Calculations on KLiZnTe2 (P3m1) with DFT-r2SCAN (remark: without LO-TO splitting) yield a maximum zone-center phonon frequency (no LO-TO splitting) of 335 cm-1. With DFT-PBEsol, we obtain for AlCo5Ta2 (C222, orthorhombic) a bulk modulus B of 229 GPa. With MN15, we obtain for Bi2SSn2Te4 (R3m, rhombohedral) (in the Ge2Bi2STe4 lattice) a computed Eg^dir of 1.521 eV. With DFT (LDA), we obtain for BiSTe (C2/m, monoclinic) (+2.4% [010] uniaxial strain) a strain energy of 2.313 meV atom⁻¹ and a tension-positive uniaxial stress of 1.062 GPa. Calculations on ordered Mn2Ga0.5Al0.5 (Cmmm, orthorhombic) (-3.6% (001) biaxial strain, out-of-plane dimension fixed) with DFT (LDA) yield a mean density of states in a window of roughly ±0.2 eV centred on EF of 0.914 states/eV per atom. With DFT-r2SCAN, we obtain for MoTaW2 (Immm, orthorhombic) a mean density of states in a window of roughly ±0.2 eV centred on EF of 0.369 states/eV per atom and an avg. Fermi velocity vF of 7.916 10⁵ m/s. Calculations on AlScZr (P4/nmm, tetragonal) with SevenNet-l3i5 (machine-learned potential) yield a bulk modulus B of 75 GPa. Calculations on ordered Zr0.75Ti0.25Se2 (Cm, monoclinic) with DFT-r2SCAN yield a bulk modulus B of 59 GPa. With DFT-r2SCAN, we obtain for Ni2CuAl (I4/mmm) (+1% biaxial strain in the (001) plane, other dimensions held) an average nearest-neighbor distance ⟨dNN⟩ of 2.482 Å, a minimum first-shell coordination distance d_min of Al of 2.482 Å and a maximum distance from Al to its first-shell neighbors of 2.666 Å. Calculations on Ag2Co3Ni3 (P3m1, trigonal) with r²SCAN+rVV10 yield a net spin moment of 1.0 μ_B/atom. With PET-OMAD-S (machine-learned potential), we obtain for CuRu (P4/mmm, tetragonal) an elastic modulus C44 of 92.86 GPa and a Hill-averaged Poisson ratio of 0.409. With DFT-r2SCAN, we obtain for ordered Cd0.4Zn0.6O (R-3m, rhombohedral) (in the Mg2Zn3O5 lattice) an average nearest-neighbor distance ⟨dNN⟩ of 2.088 Å and a mean bond length between the Cd site and its 6 nearest neighbours of 2.233 Å. Calculations on GaScY (P4/nmm, tetragonal) (in the YScSn lattice) with mBEEF yield a computed band gap of 0.0 eV. With DFT-HSE06, we obtain for Pt2Zr (Immm, orthorhombic) (in the NbPt2 lattice) a computed band gap of 0.0 eV. With TASK, we obtain for C15 Cr2Nb (Fd-3m, cubic) a mean density of states in a window of roughly ±0.2 eV centred on EF of 0.942 states/eV per atom. Calculations on Ba4N2FCl (R-3m) with PET-MAD-S 1.6 (machine-learned potential) yield a Voigt–Reuss–Hill shear modulus of 24.78 GPa, a VRH Young's modulus of 62.84 GPa, an elastic modulus C11 of 74.59 GPa, an elastic modulus C12 of 27.58 GPa, an elastic modulus C13 of 28.44 GPa and an elastic modulus C33 of 89.97 GPa. With DFT-HSE06, we obtain for BeCdHgTe3 (Imm2, orthorhombic) (in the BeHgZnTe3 lattice) (remark: without LO-TO splitting) a maximum zone-center phonon frequency (no LO-TO splitting) of 458 cm-1. With rev-vdW-DF2, we obtain for S2Zr (P63mc, hexagonal) (biaxial ε∥ = -3%, (0001) plane) a V/N of 22 Å³/atom. Calculations on BeTe4Zn3 (P-43m, cubic) (biaxial ε∥ = +3%, (001) plane) with DFT-PBEsol yield a strain energy of 10.20 meV atom⁻¹ and an average in-plane stress (tensile positive) of 2.020 GPa. Calculations on HgMg2Te4Zn (Pmm2, orthorhombic) (biaxial ε∥ = +1.6%, (100) plane) with PBE0 yield a computed band gap of 2.3 eV. Calculations on Ag3AlGa2O6 (C2/m, monoclinic) (+2% [001] uniaxial strain) with DD-r²SCANH yield a computed Eg^dir of 2.951 eV. With DFT-PBEsol, we obtain for rock-salt MgSe (Fm-3m) (+4.5% biaxial strain in the (110) plane, other dimensions held) an εs of 29. With DFT-r2SCAN, we obtain for BaCO3 (R3m, rhombohedral) (biaxial ε∥ = -0.5%, (0001) plane) a V/N of 15 Å³/atom. Experimentally, unstrained BaCO3 (Pnma) has a volume of 15.23 Å³/atom (diffraction). With r²SCAN+D3(BJ), we obtain for rhombohedral KNbO3 (biaxial ε∥ = +1%, (11-20) plane) a minimum optical phonon frequency ω_min at the Γ point (imaginary modes negative) of 178.5 cm-1, a mean electronic dielectric constant ε∞ of 4.873 and a polarization-averaged long-wavelength refractive index of 2.208. Experiment gives unstrained KNbO3 (Amm2) an electronic permittivity of 4.69 and a refractive index of 2.2 (single crystal, at 633 nm). With r²SCAN-L, we obtain for InNbTiZn (P4mm, tetragonal) a V/N of 17 Å³/atom. Calculations on Mn3Co (Pm-3m) with PET-OMAD-S (machine-learned potential) yield a Voigt–Reuss–Hill shear modulus of 147.1 GPa, a VRH Young's modulus of 376.0 GPa, an elastic modulus C11 of 397.6 GPa, an elastic modulus C12 of 223.8 GPa, an elastic modulus C44 of 209.3 GPa and a Hill-averaged Poisson ratio of 0.278. With DFT (LDA), we obtain for Co3Si (P63/mmc) a mean density of states in a window of roughly ±0.2 eV centred on EF of 1.086 states/eV per atom. With SevenNet-0 (machine-learned potential), we obtain for GeMg2Mn2Si (Imma, orthorhombic) (remark: not the ground state) a Voigt–Reuss–Hill shear modulus of 18.65 GPa, a VRH Young's modulus of 51.09 GPa, a maximum phonon frequency at Γ (simulation cell) of 319.5 cm-1, an energy relative to the composition-weighted average of MgMnSi and MgMnGe in their P4/nmm forms of 1.076 meV atom⁻¹, a Hill-averaged Poisson ratio of 0.370 and a polycrystalline longitudinal sound velocity of 4.434 km/s. Calculations on AgGaO5S (C2/c, monoclinic) with DFT-PBEsol yield a mh* (harmonic average over directions) of 3.268 m0, a Voigt–Reuss–Hill shear modulus of 26.42 GPa, a VRH Young's modulus of 72.02 GPa, a Hill-averaged Poisson ratio of 0.363 and a polycrystalline longitudinal sound velocity of 4.880 km/s. Calculations on HfNb2Se6 (P-31m) with r²SCAN+D3(BJ) yield a minimum optical phonon frequency ω_min at the Γ point (imaginary modes negative) of 83.51 cm-1. Calculations on GePdV (P-62m, hexagonal) with DFT-PBEsol (remark: not the ground state) yield a minimum optical phonon frequency ω_min at the Γ point (imaginary modes negative) of -102.1 cm-1. Calculations on AgAsSr2 (R-3m, rhombohedral) (in the Sr2AgP lattice) with DFT-HSE06 yield an average nearest-neighbor distance ⟨dNN⟩ of 3.147 Å and a mean bond length between the As site and its 6 nearest neighbours of 3.046 Å.